First-principles data

AlInN2 [P-4m2]; r2SCAN+D4; static dielectric constant κ: 10.0
tetragonal aluminum phosphide [P4_2/mnm], +3% biaxial strain parallel to (100), zero out-of-plane strain; DFT (LDA); static dielectric constant κ: 10.7; vs measured: unstrained AlP (F-43m): static permittivity = 9.8 (compilation)
orthorhombic K2AgSb (potassium silver antimonide) [Cmcm], -0.75% uniaxial strain parallel to [100]; DFT-PBEsol; static dielectric constant κ: 12.1
tetragonal CsRbCl2 (cesium rubidium chloride) [P4/mmm]; DFT-PBEsol; static dielectric constant κ: 8.2
monoclinic Zn5S3Se2 [C2]; DFT-PBEsol; static dielectric constant κ: 9.6
orthorhombic RbNa2AgO2 (rubidium sodium silver oxide) [Pnnm]; DFT-PBEsol; static dielectric constant κ: 9.5
Cs3RbAu2P2 [Pm], -3% biaxial strain in the (001) plane; DFT-r2SCAN (remark: doubtful); static dielectric constant κ: 12.0
orthorhombic InAl2GaP4 (indium aluminum gallium phosphide) [Pmm2]; DFT-PBEsol; static dielectric constant κ: 11.9
InSiO3 [P-31m]; DFT-PBEsol; static dielectric constant κ: 8.1
HfZrO4 [Pc]; DFT-PBEsol; static dielectric constant κ: 24.1; vs measured: Hf0.5Zr0.5O2 (alloy): static permittivity = 61 (10 nm film, 1 kHz, zero bias, oxygen-deficient (0.1 s ozone dose), mixed orthorhombic/tetragonal, small-signal capacitance)
cubic intermetallic ScRhZn4 [F-43m], +1.2% uniaxial strain parallel to [001]; DFT-r2SCAN (remark: doubtful); static dielectric constant κ: 57.0
cubic K2HfTeO6 [Fm-3m], uniaxial [001] strain of +2.4%, laterally clamped; DFT-PBEsol (remark: doubtful: two programs disagree under PBEsol); static dielectric constant κ: 20.8